| compound | symmetry | case | method | result | experimental value |
|---|---|---|---|---|---|
| Ti2WO7 | C2/m | - | r2SCAN | theoretical min. direct gap 1.09 eV | - |
| YTh2N2 | P-3m1 | - | r2SCAN | theoretical bandgap 0.00 eV | - |
| Mg3Pt5B | P6_3/mcm | - | r2SCAN | formation energy from the elements -0.53 eV per atom | - |
| SrCaLaCu2ZnSi3 | Ama2 | - | r2SCAN | density 4.61 g/cm³; energy relative to competing phases 23 meV/atom; cohesive energy Ec 3.99 eV per atom; electronic density of states at the Fermi level N(EF) 0.23 per eV per atom | - |
| tin selenide | Cmc2_1 | - | HSE06+D3 | theoretical bandgap 0.58 eV | SnSe (orthorhombic distorted rock salt): band gap 0.9 eV (300 K, indirect) |
| Ca2FeCrO5 | Pmc21 | - | r2SCAN+U | modulus of rigidity 69 GPa; E 177 GPa | - |
| Zn24S23 | Pm | neutral zinc vacancy | r2SCAN | change in net spin moment caused by a single vacancy 0.00 μ_B | - |
| Ta2VO3(AsO4)3 | P-1 | - | r2SCAN+D4 | net magnetization 0.00 μB per atom | - |
| Ta3SiP3 | Imm2 | non-spin-polarized | r2SCAN | volume per atom 16.3 A^3/atom | - |
| MoNi20Zn2B6 | Fm-3m | - | r2SCAN | formation energy from the elements -0.26 eV per atom | - |
| FeGa | R-3m | - | r2SCAN | formation energy from the elements -0.10 eV per atom | - |
| stannite copper zinc germanium sulfide | I-42m | - | r2SCAN | modulus of rigidity 37 GPa; E 97 GPa | - |
| scandium(III) telluride | P2/m | - | r2SCAN+rVV10 | modulus of rigidity 24 GPa; E 59 GPa | - |
| Cu2HgGeSeS3 | Cm | - | the study of doping limits (r2SCAN, against HSE06's band edges) | E_CBM − E_pin for n-type doping 0.14 eV; p-type doping limit above the VBM 0.18 eV | - |
| WFeSi | F-43m | - | HSE06 | theoretical bandgap 0.58 eV | - |
| Hf4C3N | R-3m | (01-18)-oriented surface | the study of adsorption in HSE06+D4 (starting from r2SCAN's structures) | E_ads(H) from HSE06+D4 -0.42 eV | - |
| Na2Mg2OS2 | I4/mmm | - | r2SCAN+rVV10 | formation energy from the elements -1.86 eV per atom | - |
| MnSn2O5 | Cc | - | HSE06 | volume per atom 12.2 A^3/atom | - |
| GdAg24InAl6F48 | P-1 | - | r2SCAN | formation energy from the elements -2.22 eV per atom | - |
| MgAl4SiAs6 | P-421m | - | HSE06 | theoretical bandgap 2.02 eV | - |
| iron monoboride | Pnma | - | PBEsol | net magnetization 0.56 μB per atom | saturation moment per atom 0.549 μB (powder, magnetometry) |
| HfZnGa5P7 | C222 | - | r2SCAN | incompressibility 84 GPa | - |
| Ni9SiB2 | Pnma | - | r2SCAN | modulus of rigidity 72 GPa; E 195 GPa | - |
| Zr3TeSe | I4mm | - | r2SCAN+rVV10 | incompressibility 66 GPa | - |